Within GGA-PBEsol, Na3LiS4 (P3m1) (+2% biaxial strain in the (0001) plane) is found to have a lattice parameter along the a axis of 4.432 Å, a cell parameter along the c axis of 19.76 Å, a ρ_calc of 2.018 g/cm^3, a mean nearest-neighbor separation of 2.504 Å, a minimum first-shell coordination distance d_min of Na of 2.778 Å and a distance from sodium to the furthest atom in its first coordination sphere of 2.937 Å.

Within GGA-PBE, ZrTiC2 (P4/mmm) is found to have a lattice parameter along the a axis of 3.219 Å, a cell parameter along the c axis of 4.532 Å, a ρ_calc of 5.768 g/cm^3 and a mean nearest-neighbor separation of 2.266 Å.

NbWCo4 (F-43m) was studied in GGA-PBEsol, where its lattice parameter along the a axis equals 6.587 Å, its ρ_calc equals 11.91 g/cm^3, its mean nearest-neighbor separation equals 2.459 Å, its minimum first-shell coordination distance d_min of Co equals 2.323 Å and its distance from cobalt to the furthest atom in its first coordination sphere equals 2.335 Å.

Within GGA-PBE, Ti2SnO6 (C222) is found to have a lattice parameter along the a axis of 5.787 Å, a lattice parameter b of 10.32 Å, a cell parameter along the c axis of 6.448 Å, a ρ_calc of 2.677 g/cm^3 and a mean nearest-neighbor separation of 1.832 Å.

Within PBE+U, potassium cobalt nickel oxide (K₂CoNiO₃) (C2/c, No. 15) is found to have a lattice parameter along the a axis of 13.51 Å, a lattice parameter b of 11.98 Å, a cell parameter along the c axis of 5.691 Å and a β (conventional cell) of 112.6 °.

Within GGA-PBEsol, nickel thallium aluminum nitride (Ni₆TlAlN₂) (P4/mmm, No. 123) is found to have a lattice parameter along the a axis of 3.782 Å, a cell parameter along the c axis of 7.607 Å, a ρ_calc of 9.332 g/cm^3, a mean nearest-neighbor separation of 2.043 Å, a minimum first-shell coordination distance d_min of Al of 2.566 Å and a distance from aluminum to the furthest atom in its first coordination sphere of 2.674 Å.

Within r²SCAN, barium titanium tin oxide (Ba₂TiSnO₆) (P4/mmm, No. 123) (+2% biaxial strain in the (001) plane) is found to have a lattice parameter along the a axis of 4.156 Å, a cell parameter along the c axis of 8.013 Å, a ρ_calc of 6.447 g/cm^3, a mean nearest-neighbor separation of 2.187 Å, a minimum first-shell coordination distance d_min of Ti of 1.932 Å and a distance from titanium to the furthest atom in its first coordination sphere of 2.078 Å.

Sc3PS7 (R3m) (at 4 GPa) was studied in GGA-PBE, where its lattice parameter along the a axis equals 9.343 Å, its cell parameter along the c axis equals 9.614 Å, its ρ_calc equals 2.675 g/cm^3 and its mean nearest-neighbor separation equals 2.242 Å.

Within GGA-PBEsol, B2 HfPd is found to have a lattice parameter along the a axis of 3.280 Å, a ρ_calc of 13.40 g/cm^3 and a mean nearest-neighbor separation of 2.841 Å.

intermetallic RuCoPtAg (Pmmm, No. 47) was studied in GGA-PBEsol, where its lattice parameter along the a axis equals 3.732 Å, its lattice parameter b equals 3.835 Å, its cell parameter along the c axis equals 3.924 Å, its ρ_calc equals 13.69 g/cm^3, its mean nearest-neighbor separation equals 2.676 Å and its minimum first-shell coordination distance d_min of Ru equals 2.676 Å.

ordered In₀.₂₅Ga₀.₇₅Te (P3m1, No. 156) (+2% uniaxial strain along [1-100]) was studied in PBE+D3(BJ), where its lattice parameter along the a axis equals 4.191 Å, its cell parameter along the c axis equals 33.31 Å, its ρ_calc equals 5.536 g/cm^3, its mean nearest-neighbor separation equals 2.630 Å, its minimum first-shell coordination distance d_min of In equals 2.610 Å and its distance from indium to the furthest atom in its first coordination sphere equals 2.824 Å.

Within GGA-PBE, lithium manganese iron oxide (Li₂MnFeO₄) (P2, No. 3) (-0.5% biaxial strain in the (001) plane) is found to have a lattice parameter along the a axis of 2.870 Å, a lattice parameter b of 5.885 Å, a ρ_calc of 4.296 g/cm^3, a mean nearest-neighbor separation of 1.992 Å, a minimum first-shell coordination distance d_min of O of 1.915 Å and an out-of-plane strain ε⊥ for the (001) orientation of 0.602 %.

Within r²SCAN, ZrGeSi2O8 (P3) (at 8 GPa) is found to have a lattice parameter along the a axis of 4.854 Å, a cell parameter along the c axis of 9.202 Å, a ρ_calc of 3.078 g/cm^3 and a mean nearest-neighbor separation of 1.636 Å.

Within GGA-PBE, MnAs2O6 (P-31m) is found to have a lattice parameter along the a axis of 4.885 Å, a cell parameter along the c axis of 4.737 Å, a ρ_calc of 5.102 g/cm^3 and a mean nearest-neighbor separation of 1.908 Å. Experiment gives it a = 4.796, c = 4.692 Å (neutron powder diffraction).

Within GGA-PBE, ordered Sn₀.₅Si₀.₅O₂ (P2₁, No. 4) (+0.8% biaxial strain in the (100) plane) is found to have a lattice parameter along the a axis of 7.541 Å, a lattice parameter b of 7.648 Å, a cell parameter along the c axis of 7.658 Å, a ρ_calc of 3.170 g/cm^3, a mean nearest-neighbor separation of 1.744 Å and a minimum first-shell coordination distance d_min of Si of 1.628 Å.

NaSr₂O₆I (Fm-3m, No. 225) was studied in GGA-PBEsol, where its lattice parameter along the a axis equals 8.105 Å, its ρ_calc equals 5.255 g/cm^3 and its mean nearest-neighbor separation equals 2.104 Å.